Task: estimate the mBEEF result for Ba2ZrPdO6 [Fm-3m].
Answer: hole conductivity effective mass (directional harmonic mean) 2.889 m_e

Task: estimate the WC result for intermetallic La3Ga2 [I4/mmm] (+3% isotropic strain within the (001) plane).
Answer: volume per atom 28 Å3/atom

Q: What does PET-OMAD-S (machine-learned potential) give for intermetallic Ag3Au5 [Amm2]?
A: The E_f is 0.0 eV per atom.

Q: What does r2SCAN meta-GGA give for intermetallic Ti2RhPtGa2 [P-6m2] (+1.6% isotropic strain within the (0001) plane) (remark: without LO-TO splitting)?
A: The maximum zone-center phonon frequency (no LO-TO splitting) is 303 cm^-1.

Q: What does r2SCAN+SOC give for nickel germanide (Ni7Ge) [Fm-3m]?
A: The mean density of states in a window of roughly ±0.2 eV centred on EF is 0.915 states/eV per atom, the maximum site-projected spin moment is 0.802 Bohr magnetons and the maximum absolute site-resolved orbital moment m_orb is 0.056 Bohr magnetons.

Q: What does GGA-PBEsol give for PdCu2Sn2 [P-6m2]?
A: The basal-plane resistivity scaling figure of merit (ρ0λ) is 12.54 10⁻¹⁶ Ω m², the ρλ along the c-axis is 16.87 10⁻¹⁶ Ω m², the νH is 0.358, the speed of sound (longitudinal, polycrystalline) is 4.225 km s⁻¹, the shear sound speed (polycrystalline) is 1.986 km s⁻¹ and the Debye temperature ΘD from the average sound velocity is 255.4 K.

Q: What does PBEsol+DMFT give for HfZrTiS2Se4 [Cm]?
A: The calculated bandgap is 0.3 eV.

Task: estimate the GFN1-xTB (tight binding) result for 3R-niobium(IV) sulfide (remark: doubtful: it relaxed to a cell whose proportions differ from the given one's by over 8%; without LO-TO splitting).
Answer: maximum zone-center phonon frequency (no LO-TO splitting) 341 cm^-1
In the lab, it shows a highest zone-centre phonon of 450 cm⁻¹ (3-layer polytype, Raman spectroscopy).

Task: estimate the r2SCAN+rVV10 result for WOBr4 (tungsten tetrabromide oxide) [P1].
Answer: lattice parameter a 3.850 Å, unit-cell parameter b 6.668 Å, c 6.668 Å, mass per unit volume 5.497 g/cm³, average nearest-neighbor distance ⟨dNN⟩ 2.223 Å and mean nearest-neighbour distance of Br 2.457 Å

Q: What does r2SCAN+rVV10 give for copper silicide (Cu4Si) [I4/m]?
A: The volume per atom is 11 Å3/atom.

Task: estimate the HSE06 hybrid DFT result for herzenbergite (stannous sulfide) (+1.5% isotropic strain within the (001) plane) (remark: without LO-TO splitting).
Answer: maximum zone-center phonon frequency (no LO-TO splitting) 300 cm^-1

Q: What does MACE-MPA-0 (machine-learned potential) give for magnesium lead tin sulfide (MgPb2SnS4) [P2/m]?
A: The E_f is -0.7 eV per atom.

Q: What does r2SCAN+SOC give for Ti3Mo5 [Fmmm]?
A: The volume per atom is 16 Å3/atom.

Task: estimate the HSE06 hybrid DFT result for AlB2-type ZrB2 [P6/mmm] (-0.5% biaxial strain in the (10-10) plane).
Answer: mean density of states in a window of roughly ±0.2 eV centred on EF 0.081 states/eV per atom, ΔE vs. the undeformed cell 1.021 meV per atom and ⟨σ∥⟩ (tension positive) -3.271 GPa

Task: estimate the MS1 result for ZnAuAgMgCa [C2221].
Answer: calculated bandgap 0.0 eV

Q: What does HSE06 hybrid DFT give for AgBa2TlI6 [R3]?
A: The calculated minimum direct band gap is 3.908 eV.

Task: estimate the HSE06 hybrid DFT result for Hg3S2Se [Pmn21] (with the lattice vectors of Cd3S2Se) (remark: doubtful: the cells may be in different spin or electronic states, so their differences needn't come from the stated change).
Answer: calculated minimum direct band gap 0.172 eV

Q: What does WC give for wurtzite zinc monosulfide [P63mc] (+2% isotropic strain within the (10-10) plane)?
A: The calculated bandgap is 1.8 eV.
As measured, unstrained ZnS (2H, P63mc) has a band gap of 3.91 eV (2 K, gap at Gamma).

Q: What does GAM give for YBa2SbO6 [R-3]?
A: The conduction-band effective mass is 0.42 m_e.

Task: estimate the HSE06 hybrid DFT result for calcium vanadium zinc fluoride (CaVZnF6) [P312] (+2.4% isotropic strain within the (0001) plane).
Answer: magnetic moment per atom 0.3 μ_B/atom

Task: estimate the r2SCAN meta-GGA result for silver tin antimonide (AgSnSb) [F-43m] (+1.5% strain applied along the [001] axis) (remark: doubtful).
Answer: lowest optical-branch frequency at the BZ center (negative for an imaginary mode) 28.30 cm^-1

Task: estimate the PBEsol+DMFT result for titanium oxide (Ti6O) [P-31m] (-1% isotropic strain within the (11-20) plane).
Answer: largest lasting magnetic moment of any d shell in the paramagnetic regime 0.120 Bohr magnetons, max. d-shell μ_inst 1.650 Bohr magnetons and effective mass enhancement 1.240

Task: estimate the HSE06 hybrid DFT result for intermetallic Zr2AuGa [Pmmm].
Answer: calculated bandgap 0.0 eV

Q: What does r2SCAN meta-GGA give for lead manganese fluoride (PbMnF6) [R-3]?
A: The maximum site-projected spin moment is 2.575 Bohr magnetons.